{"formula": "GeS2", "sg": "P4_2/nmc", "case": "cobalt incorporated on the germanium sublattice (CoGe), on 1 of 8 sublattice sites", "xc": "PBEsol+SOC", "remark": "doubtful: the moment doesn't fit the electron count, so bands are partly filled on this k-mesh", "net spin magnetization integrated over the cell [Bohr magnetons]": 3.217, "largest local spin magnetic moment μ_spin [Bohr magnetons]": 1.851, "maximum absolute m_orb over all atomic sites [Bohr magnetons]": 0.068}
{"formula": "GaN", "case": "slab model of the (110) surface, ~8 Å thick, outermost Ga replaced by Sc", "xc": "PBEsol+SOC", "E_vac − E_CBM [eV]": 2.48}
{"formula": "Ti4PdS8", "sg": "I-4m2", "case": "neutral antisite palladium on the titanium sublattice (PdTi), 26-atom simulation cell", "xc": "AM05", "calculated HOMO-LUMO gap [eV]": 0.000}
{"formula": "TiIrGa5", "sg": "P4/mmm", "xc": "optPBE-vdW", "heat of formation [eV/atom]": -0.33}
{"formula": "zinc-blende CdTe", "case": "niobium incorporated on the cadmium sublattice (NbCd), with 25% niobium", "xc": "DFT-PBEsol", "remark": "doubtful: the moment doesn't fit the electron count, so bands are partly filled on this k-mesh", "calculated maximum bandgap in the neighbourhood of the Fermi energy [eV]": 0.696, "calculated HOMO-LUMO gap [eV]": 0.000, "lab value": "undoped CdTe (sphalerite, F-43m): band gap = 1.5 eV (at Γ)"}
{"formula": "W2Mo4C5Si", "sg": "P3m1", "xc": "rev-vdW-DF2", "density of states within about 0.4 eV of the Fermi energy [states/eV per atom]": 0.345}
{"formula": "Mg4Ac4Ge4IBr3", "sg": "Pm", "xc": "rev-vdW-DF2", "average nearest-neighbor distance around Br (CN = 3) [Å]": 3.212, "average nearest-neighbor distance around I (CN = 3) [Å]": 3.416}
{"formula": "SrPdAs", "sg": "P6_3/mmc", "case": "cobalt incorporated on the palladium sublattice (CoPd), on 1 of 8 sublattice sites", "xc": "DFT-r2SCAN", "lattice constant a [Å]": 4.276, "unit-cell edge length c [Å]": 8.910, "mean dopant–neighbour distance over the 3 closest atoms [Å]": 2.322, "relative change in volume per atom [%]": -0.942}
{"formula": "Hf3Pt2PdZnIn2", "sg": "Amm2", "case": "(010) slab, 19.3 Å thick film", "xc": "r2SCAN+SOC", "remark": "doubtful: it includes the strain energy of another functional's geometry", "surface energy per unit area [J/m²]": 1.80}
{"formula": "Be2Hf", "sg": "P6/mmm", "case": "(11-20) slab, 9.4 Å thick film", "xc": "DFT-r2SCAN", "WF [eV]": 4.31}
{"formula": "MoAgCl6", "sg": "R-3", "case": "tantalum incorporated on the molybdenum sublattice (TaMo), on 1 of 4 sublattice sites", "xc": "DFT (LDA)", "density of states within about 0.4 eV of the Fermi energy [states/eV per atom]": 0.450, "spin polarization ratio near the Fermi energy [%]": 51.75, "net spin magnetization integrated over the cell [Bohr magnetons]": 2.985, "largest local spin magnetic moment μ_spin [Bohr magnetons]": 0.765}
{"formula": "C15 EuPt2", "xc": "mBEEF", "density of states within about 0.4 eV of the Fermi energy [states/eV per atom]": 2.263, "spin polarization ratio near the Fermi energy [%]": 78.05, "largest local spin magnetic moment μ_spin [Bohr magnetons]": 6.692, "lab value": "ordered moment = 7 μB (single crystal, for Eu, magnetization)"}
{"formula": "MgLaCuGa", "sg": "F-43m", "xc": "optPBE-vdW", "density of states within about 0.4 eV of the Fermi energy [states/eV per atom]": 0.448}
{"formula": "Heusler TiCo2Al", "sg": "Fm-3m", "case": "In substituting for Al, 1 in 8", "xc": "r2SCAN+rVV10", "substitution energy E_sub [eV]": 1.53}
{"formula": "Hf4Zr2C3N3", "sg": "Pmm2", "case": "neutral hafnium vacancy (VHf) (site 4 of 4), 24-atom supercell, elemental reference states", "xc": "DFT-HSE06", "remark": "doubtful: it includes the strain energy of another functional's geometry", "formation energy [eV]": 5.05}
{"formula": "Hf4VN4", "sg": "I4/m", "case": "(100) slab, 3.4 Å thick film", "xc": "PET-OMat-S (machine-learned potential)", "surface energy per unit area [J/m²]": 1.77}
{"formula": "Zr3GeO8", "sg": "I-42m", "case": "Sr substituting for Zr (8-fold site), 1 in 6", "xc": "DFT-r2SCAN", "lattice constant a [Å]": 5.069, "unit-cell edge length c [Å]": 10.96, "mean dopant–neighbour distance over the 8 closest atoms [Å]": 2.474, "relative change in volume per atom [%]": 6.745}
{"formula": "In2GaAs2Sb", "sg": "I-4m2", "case": "(100) slab, 6.4 Å thick film", "xc": "DFT-HSE06", "calculated direct band gap [eV]": 0.936}
{"formula": "WMo14Al", "sg": "P4/mmm", "case": "neutral molybdenum vacancy (VMo) (site 3 of 5), 32-atom simulation cell", "xc": "r2SCAN+SOC", "density of states within about 0.4 eV of the Fermi energy [states/eV per atom]": 0.676}
{"formula": "Na5H4F", "sg": "C2/m", "case": "(110) slab, 9.5 Å thick film", "xc": "DFT-r2SCAN", "E_vac − E_VBM [eV]": 4.32}
{"formula": "Ti6WAl5", "sg": "Cmmm", "xc": "vdW-DF2", "remark": "doubtful: it includes the strain energy of another functional's geometry", "heat of formation [eV/atom]": -0.32}
{"formula": "SrZnO2", "sg": "P3_121", "xc": "DFT-PBEsol", "compression modulus [GPa]": 101}
{"formula": "Nb4MoSSe9", "sg": "R3m", "case": "Sb substituting for Se (site 8 of 9), 3.7% Sb", "xc": "r2SCAN+D3(BJ)", "remark": "doubtful", "net spin magnetization integrated over the cell [Bohr magnetons]": 8.41}
{"formula": "In2Se", "sg": "Cmcm", "case": "(001) slab, 6.0 Å thick film", "xc": "DFT (LDA)", "remark": "doubtful", "WF [eV]": 3.70}
{"formula": "V3S2", "sg": "I4/mmm", "case": "nanosheet, thickness 1 layer", "xc": "r2SCAN+D3(BJ)", "heat of formation [eV/atom]": -0.79}
{"formula": "Hf3NbV8", "sg": "Cm", "case": "neutral hydrogen interstitial defect (H_i), 36-atom simulation cell", "xc": "DFT-PBEsol", "remark": "doubtful: it relaxed to a cell whose proportions differ from the given one's by over 8%", "density of states within about 0.4 eV of the Fermi energy [states/eV per atom]": 1.591}
{"formula": "HfPtPd2", "sg": "I4/mmm", "case": "(100) surface, 4.0 Å film", "xc": "rev-vdW-DF2", "WF [eV]": 4.71}
{"formula": "NiCo2Ge2", "sg": "Pmma", "xc": "WC", "density of states within about 0.4 eV of the Fermi energy [states/eV per atom]": 0.728}
{"formula": "BaYPt2", "sg": "P4/mmm", "case": "(110) slab, 7.5 Å thick film", "xc": "HSE12", "calculated band gap [eV]": 0.00}
{"formula": "TlAuSe", "sg": "C2/m", "case": "phosphorus incorporated on the selenium sublattice (PSe), on 1 of 12 sublattice sites", "xc": "DFT-r2SCAN", "substitution energy E_sub [eV]": 1.49}
{"formula": "RbCrVCl6", "sg": "P312", "case": "(11-20) surface, 9.3 Å film", "xc": "HSE12s", "remark": "doubtful: it includes the strain energy of another functional's geometry", "surface energy per unit area [J/m²]": 0.37}
{"formula": "ZrNiZn3", "sg": "P2_1/m", "xc": "DFT-r2SCAN", "volume [Å3/atom]": 14.8}